Simulation summary

formula & symmetry & case & method & remark & top zone-centre optical mode [cm-1] & lab value \\
\hline
Al₂PAs & R3m & - & PET-MAD-S 1.6 (machine-learned potential) & without LO-TO splitting & 413 & - \\
GeSSe & - & sheet & MACE-MPA-0 (machine-learned potential) & without LO-TO splitting & 304 & - \\
Hg₅S₄Se & I-4m2 & - & PET-OMAD-S (machine-learned potential) & without LO-TO splitting & 261 & - \\
BeZnSeTe & P3m1 & -1.5% biaxial strain in the (0001) plane & PBE & without LO-TO splitting & 499 & - \\
rutile FeF₂ & - & +1% uniaxial strain along [001] & PBEsol & without LO-TO splitting & 487 & unstrained FeF2 (P42/mnm): highest zone-centre phonon = 496 cm⁻¹ (polarized Raman scattering at room temperature) \\
YAs & Fm-3m & on the lattice of LaAs & PBEsol & without LO-TO splitting & 118 & - \\
Fe₂Ni₃ & R-3m & - & MACE-MPA-0 (machine-learned potential) & without LO-TO splitting & 274 & - \\
NaScO₂ & I4₁/amd & at 3 GPa & PBEsol & without LO-TO splitting & 496 & - \\
Pb₂ZnSSe₂ & I-4m2 & on the lattice of Cd2ZnSSe2 & MACE-MPA-0 (machine-learned potential) & without LO-TO splitting & 283 & - \\
W₃CoGe₂Si₆ & C2/m & - & SevenNet-l3i5 (machine-learned potential) & without LO-TO splitting & 453 & - \\
orthorhombic BaTiO₃ & - & +1.2% biaxial strain in the (100) plane & revPBE & without LO-TO splitting & 591 & unstrained BaTiO3 (Amm2): highest zone-centre phonon = 532 cm⁻¹ (Raman scattering) \\
ZrTe₂ & P-3m1 & - & LDA & without LO-TO splitting & 223 & - \\
Ga₄Al₂P₃Sb₃ & P-4m2 & - & SevenNet-0 (machine-learned potential) & without LO-TO splitting & 362 & - \\
Sr₂TiMnO₆ & P4/mmm & - & MACE-MPA-0 (machine-learned potential) & without LO-TO splitting & 659 & - \\
PbSi₇C₈ & P3m1 & - & SevenNet-0 (machine-learned potential) & without LO-TO splitting & 844 & - \\
BaAl2SnO6 & Imm2 & - & rigid-ion Morse (force field) & without LO-TO splitting & 853 & - \\